First-principles data

Task: estimate the DFT-PBE result for V_Ga⁰ in a sheet of GaS (36 atoms per supercell) (remark: doubtful).
Answer: workfunction 6.31 eV

Q: What does WC give for Pb_Sn in ZnSnF₆ (No. 6) (on 1 of 4 sublattice sites) (remark: doubtful: it includes the strain energy of another functional's geometry)?
A: The substitution energy is 2.62 eV.

Q: What does PBE+D3(BJ) give for a neutral S vacancy (next to 3 Mo) in WMoS4 (P-6m2) (under +2% of biaxial strain in the (0001) plane, 24-atom cell)?
A: The computed energy gap between occupied and unoccupied states is 0.000 eV.

Task: estimate the HSE06@PBE result for the (110) facet of ordered Si₀.₅Sn₀.₅ (No. 216) (slab thickness 6.4 Å, H-passivated).
Answer: IP 5.06 eV

Q: What does DFT-PBEsol give for B2 YCu?
A: The a-axis lattice constant is 3.426 Å.
In the lab, it shows a = 3.476 Å (CsCl type, 298 K).

Task: estimate the LDA (VWN) result for the (10-10) facet of Ru (t_film = 18.8 Å).
Answer: density of states within about 0.2 eV of the Fermi energy 1.093 states/eV per atom

Task: estimate the PET-MAD-S 1.6 (machine-learned potential) result for GaAlNP (No. 160).
Answer: compression modulus 110 GPa

Q: What does revPBE give for YAl₂Sc₄N₇ (No. 12) (remark: doubtful: it includes the strain energy of another functional's geometry)?
A: The mixing energy relative to Y₃Sc₄N₇ and Al₃Sc₄N₇ in the C2/m structure is 66.59 meV/atom.

Q: What does HSE06@PBE give for the (010) facet of ordered Sn₀.₅Ge₀.₅Te (No. 8) (t_film = 12.9 Å)?
A: The computed band gap Eg is 1.00 eV.

Q: What does MACE-MPA-0+D3(BJ) (machine-learned potential) give for Hᵢ⁰ in rutile-type SiO₂ (48-atom supercell, Si-rich conditions)?
A: The E_f is 1.17 eV.

Task: estimate the SCAN result for a 2D form of 3R-WS₂ (1-layer-thick film).
Answer: orientationally averaged effective hole mass (harmonic average) 0.384 m0

Task: estimate the DFT-PBEsol result for MoP (No. 156) (at a (0001) biaxial strain of +1.2%).
Answer: a-axis lattice constant 3.248 Å and cell length c 3.150 Å

Q: What does SCAN give for the (001) facet of Al (t_film = 16.1 Å)?
A: The surface formation energy is 1.08 J m⁻².
Experimentally, Al (fcc, Fm-3m) has a mean surface energy of 1.1 J/m².

Task: estimate the PET-MAD-S 1.6 (machine-learned potential) result for TiS₂ (No. 29).
Answer: volume per atom 17.4 Å³/atom
In the lab, TiS2 (C2/m) shows a volume of 39.12 Å³/atom (diffraction).

Q: What does DFT-PBEsol give for the (110) facet of Mo (t_film = 11.1 Å)?
A: The workfunction is 4.63 eV.
Experimentally, it has a work function of 4.95 eV ((110) face).

Q: What does DFT-PBE give for InGaO₃ (No. 8) (remark: doubtful: it includes the strain energy of another functional's geometry)?
A: The enthalpy of formation is -1.57 eV atom⁻¹.